Simulation summary

Q: What does hybrid DFT (HSE06) give for orthorhombic Na$_{4}$Ba$_{3}$P$_{4}$ (Immm)?
A: The calculated band gap is 0.91 eV.

Task: estimate the hybrid DFT (HSE06) result for monoclinic Sr$_{2}$CdTeO$_{6}$ (P2$_{1}$/c).
Answer: calculated band gap 3.57 eV
Experiment gives it a band gap of 3.8 eV (powder, diffuse reflectance).

Task: estimate the hybrid DFT (HSE06) result for Li2ZrN2 (P-3m1).
Answer: calculated band gap 2.77 eV

Q: What does hybrid DFT (HSE06) give for Gd3SbO3 (C2/m)?
A: The calculated band gap is 1.11 eV.

Q: What does DFT (r2SCAN) give for tetragonal Zr$_{3}$SiO$_{8}$ (I-42m)?
A: The calculated band gap is 4.53 eV.

Task: estimate the r²SCANh result for trigonal CaZn$_{2}$N$_{2}$ (P-3m1).
Answer: calculated band gap 1.81 eV
As measured, it has a band gap of 1.9 eV (crystalline CaZn2N2, powder, 300 K, optical absorption).

Task: estimate the DFT (r2SCAN) result for hexagonal Zr$_{4}$Al$_{3}$C$_{6}$ (P6$_{3}$/mmc).
Answer: calculated band gap 0.00 eV

Task: estimate the hybrid DFT (HSE06) result for tetragonal CuMg$_{2}$InSe$_{4}$ (I-42m).
Answer: calculated band gap 1.87 eV

Q: What does hybrid DFT (HSE06) give for cubic ZnTa$_{2}$N$_{4}$ (Fd-3m)?
A: The calculated band gap is 1.16 eV.

Q: What does hybrid DFT (HSE06) give for La3SbN2 (Pmmn)?
A: The calculated band gap is 0.18 eV.

Q: What does DD-r²SCANH with spin-orbit coupling give for monoclinic Ba$_{3}$Ge$_{4}$P$_{6}$ (P2$_{1}$/m)?
A: The calculated band gap is 1.23 eV.

Task: estimate the r²SCAN+rVV10 result for rocksalt YBi.
Answer: calculated band gap 0.00 eV
Measurements on it find a band gap of 0 eV (metallic, no gap).